Simulation summary

Task: estimate the r²SCAN result for BGGS [No. 1].
Answer: volume per atom 23.7 Å3/atom

Q: What does r²SCAN+rVV10 give for silicon diarsenide [No. 164]?
A: The volume per atom is 18.2 Å3/atom.
In experiments on SiAs2 (Pa-3), the volume is 18.21 Å³/atom (diffraction).

Q: What does PBE give for Ti5S8 [No. 12]?
A: The volume per atom is 18.2 Å3/atom.

Q: What does r²SCAN give for Cs3Ag3Sb2 [No. 166]?
A: The volume per atom is 37.8 Å3/atom.

Task: estimate the r²SCAN result for Li3NbO4 [Imma].
Answer: volume per atom 11.8 Å3/atom
When Li3NbO4 (C2/m) is measured, the volume is 9.39 Å³/atom (20 K, diffraction).

Q: What does r²SCAN+U give for BiFeIrO6 [No. 149]?
A: The volume per atom is 12.6 Å3/atom.

Q: What does r²SCAN give for NaAu3 [No. 156]?
A: The volume per atom is 20.7 Å3/atom.

Q: What does r²SCAN+rVV10 give for KZn4As3 [No. 123]?
A: The volume per atom is 21.3 Å3/atom.

Q: What does r²SCAN give for HfFe2Be3 [P6/mmm]?
A: The volume per atom is 11.6 Å3/atom.

Q: What does r²SCAN give for V2Cl5F [No. 43]?
A: The volume per atom is 22.9 Å3/atom.

Task: estimate the r²SCAN result for LiLaTi2O6 [Pmma].
Answer: volume per atom 11.3 Å3/atom

Task: estimate the r²SCAN+rVV10 result for NaLiFe2Te4 [No. 121].
Answer: volume per atom 30.7 Å3/atom

Task: estimate the r²SCAN+U result for MnMoO4 [Cmmm].
Answer: volume per atom 10.7 Å3/atom
In the lab, MnMoO4 (C2/m) shows a volume of 14.23 Å³/atom (diffraction).

Task: estimate the r²SCAN result for LiVH2 [P4/mmm] (no spin).
Answer: volume per atom 8.1 Å3/atom

Q: What does r²SCAN give for ThIr5 [No. 191]?
A: The volume per atom is 17.6 Å3/atom.
In the lab, it shows a volume of 17.51 Å³/atom (diffraction).

Q: What does PBE give for half-Heusler HfPtGe?
A: The volume per atom is 19.7 Å3/atom.

Q: What does PBE give for Ta3IrB6 [Pmm2]?
A: The volume per atom is 9.8 Å3/atom.

Q: What does PBE give for ZrIr5Te2 [No. 139]?
A: The volume per atom is 21.1 Å3/atom.

Task: estimate the r²SCAN result for Li2Co3Mn5Se10 [No. 21].
Answer: volume per atom 23.1 Å3/atom

Task: estimate the r²SCAN result for LiCo2F6 [P42/mnm].
Answer: volume per atom 10.7 Å3/atom

Q: What does r²SCAN give for LaNi6Si2 [No. 63]?
A: The volume per atom is 14.0 Å3/atom.

Q: What does r²SCAN give for Cs4Mn3V4O15 [No. 12]?
A: The volume per atom is 18.8 Å3/atom.

Task: estimate the PBE result for Sc2Fe [No. 140].
Answer: volume per atom 18.9 Å3/atom

Q: What does r²SCAN give for ScBe [Pm-3m]?
A: The volume per atom is 16.0 Å3/atom.

Q: What does r²SCAN+rVV10 give for Mo3TeSe4S [No. 156]?
A: The volume per atom is 20.9 Å3/atom.

Task: estimate the r²SCAN result for nickel diphosphide [No. 62].
Answer: volume per atom 14.9 Å3/atom
As measured, NiP2 (C2/c) has a volume of 14.59 Å³/atom (diffraction).

Task: estimate the r²SCAN result for NdZnSbO [No. 129].
Answer: volume per atom 20.8 Å3/atom

Q: What does HSE06 give for barium fluoride [No. 136]?
A: The volume per atom is 24.0 Å3/atom.
When BaF2 (Fm-3m) is measured, the volume is 19.86 Å³/atom (diffraction).

Q: What does rev-vdW-DF2 give for Cs2BiGaBr6 [No. 12]?
A: The volume per atom is 38.0 Å3/atom.

Q: What does r²SCAN give for Lu2Ni3B6 [No. 65]?
A: The volume per atom is 10.1 Å3/atom.
Experimentally, Lu2Ni3B6 (Cmmm) has a volume of 10.29 Å³/atom (diffraction).

Task: estimate the r²SCAN result for K2ReCl4F2 [I4/mmm].
Answer: volume per atom 23.8 Å3/atom

Q: What does r²SCAN give for red lead [No. 12]?
A: The volume per atom is 17.4 Å3/atom.
As measured, Pb3O4 (Pbam) has a volume of 18.21 Å³/atom (240 K, diffraction).